HfS2, two-dimensional structure, uniaxial ΔL/L0 = +0.75% along the in-plane direction orthogonal to a shortest lattice vector by PBEsol => IP 6.31 eV
TbCoAgB2 [I-4m2] by r2SCAN (remark: doubtful: it includes the strain energy of another functional's geometry) => formation enthalpy -0.06 eV/atom
ScGaO3 [Pnma, no. 62], under uniaxial strain of -0.75% in the [001] direction by r²SCANh => computed band gap 5.71 eV
SnSe2, two-dimensional structure by CHGNet 0.3.0 (machine-learned potential) (remark: without LO-TO splitting) => maximum zone-center phonon frequency (no LO-TO splitting) 158 cm⁻¹
InGaAl2P3As [Amm2, no. 38], ordered Amm2 structure with 50% unlike-atom pairs by r2SCAN => computed band gap 1.42 eV
HfSiC2 [Pm, no. 6] by PET-MAD-S 1.6 (machine-learned potential) => formation enthalpy -0.29 eV/atom
CuBr, sheet, on the lattice of CuI by PBEsol+D3 => IP 5.16 eV
PtGe2 [Cmce, no. 64], in the NiGe2 lattice by r2SCAN => average nearest-neighbor distance ⟨dNN⟩ 2.424 Å, avg. NN distance at the Pt site (9 neighbors) 2.523 Å
gamma-InSe [R3m] by LDA (remark: doubtful: the gap is so narrow that the bands may be crossed or inverted) => computed band gap 0.09 eV; vs measured: band gap = 1.35 eV (at an unstated temperature, from exciton peaks in transmission)
Sn3Ge9Si4 [P3m1] by PET-OMat-S (machine-learned potential) => V/N 25.1 A^3/atom
Bi2FeAlO6 [R-3, no. 148], (0001) in-plane biaxial strain of +2%, no out-of-plane cell relaxation by HSE06 => highest spin moment of any atom 4.218 Bohr magnetons
WSiC2 [Pm], +1.5% uniaxial strain along [010], other dimensions held by PW91 => electronic DOS in a window of about ±0.4 eV centered on the Fermi energy 0.359 states/eV per atom
SiO2 [P6222, no. 180] by PBEsol => computed direct band gap 5.718 eV; vs measured: SiO2 (P42/mnm): optical gap = 8.75 eV (single crystal, 290 K, optical absorption threshold)
SnWO5 [I4mm, no. 107] by PBE (remark: doubtful) => hole effective mass mh* harmonically averaged over directions 1.559 m0
ErVC2 [R-3m, no. 166] by SevenNet-0 (machine-learned potential) => stiffness matrix element C44 82.39 GPa, Poisson's ratio (Hill) 0.309, vL (polycrystal) 5.993 km/s, polycrystalline shear wave velocity 3.148 km/s, Debye temperature from elastic constants 460.6 K
ZrSi3Ge4 [P3m1, no. 156] by PET-OMat-S (machine-learned potential) => formation enthalpy 0.14 eV/atom